{"compound": "KGeSiH", "space_group": "P3m1", "method": "HSE06", "theoretical smallest direct gap [eV]": 2.34}
{"compound": "PbHfO4", "space_group": "Cmmm", "system": "(100) surface", "method": "r2SCAN+rVV10", "semilocal IP [eV]": 7.72, "semilocal EA [eV]": 6.21}
{"compound": "KAcSbH", "space_group": "P4/nmm", "method": "r2SCAN+rVV10", "V/N [A^3/atom]": 30.8}
{"compound": "LuInS3", "space_group": "Cmc21", "method": "r2SCAN", "formation energy [eV atom⁻¹]": -1.51}
{"compound": "Nb3Re", "space_group": "Fm-3m", "system": "O at an interstitial site", "method": "r2SCAN", "interstitial oxygen binding energy [eV]": 2.49, "change in cell volume induced by one extra oxygen atom [Å3]": 8.1, "change in total magnetic moment of the cell on adding one O atom [μB]": 0.00}
{"compound": "CaHI (calcium hydride iodide)", "space_group": "P4/nmm", "method": "HSE06", "theoretical band gap E_g [eV]": 4.12}
{"compound": "fourfold-coordinated vacancy in polar HfO2 at Δμ(O) = −4.15 eV", "method": "HSE06", "E_relax for the first trapped electron [eV]": 1.36, "binding energy E_bind [eV]": 0.000}
{"compound": "spinel zinc cobaltite", "method": "HSE06", "theoretical band gap E_g [eV]": 4.01, "expt.": "ZnCo2O4 (Fd-3m): optical gap 2.26 eV (film, optical transmission)"}
{"compound": "HfSnO4", "space_group": "Pmmm", "method": "r2SCAN+rVV10", "total magnetic moment per atom [μB per atom]": 0.00}
{"compound": "α-quartz germanium dioxide", "space_group": "P3121", "method": "HSE06", "theoretical band gap E_g [eV]": 5.49, "expt.": "band gap 6.6 eV (hexagonal, quartz type)"}
{"compound": "zircon-type tantalum borate", "system": "gap: HSE06, wavelength: 589, thickness: 500", "method": "r2SCAN with independent particles and HSE06's gap, at 589 nm", "refractive index n at 589 nm (below the direct band gap)": 2.13, "birefringence at 589 nm (if below the direct band gap)": 0.059}
{"compound": "CsNaS", "space_group": "P4/nmm", "system": "H at an interstitial site", "method": "r2SCAN+rVV10, against HSE06's band edges", "interstitial hydrogen donor depth E_C − E_D [eV]": 1.41, "acceptor charge transition level referenced to the VBM [eV]": 2.20, "min(E_T − E_V, E_C − E_T) for the deepest defect level [eV]": 1.41}
{"compound": "SnSe grown at 283 °C (anion share 1) with Na at a doping level of 10^18.64 cm⁻³", "method": "HSE (33% exact exchange) defect energies in mass action", "log10 hole carrier concentration (cm-3)": 18.64, "log₁₀(compensating charge density/cm⁻³)": 12.79, "chemical potential excess over saturation [eV]": -0.00480}
{"compound": "BiSb3O4F12", "space_group": "P1", "method": "HSE06+D3", "total magnetic moment per atom [μB per atom]": 0.00}
{"compound": "excess hole in strained rutile-structured SnO2 (ε = −1%, 0%)", "method": "PBEsol+U", "energy lowering from the delocalized to the self-trapped state [eV]": 0.920, "barrier for a single hop [eV]": 0.478, "vertical (optical) detrapping energy [eV]": 2.40}
{"compound": "Nb2Mo2O11", "space_group": "C2/m", "method": "r2SCAN+rVV10", "total magnetic moment per atom [μB per atom]": 0.00}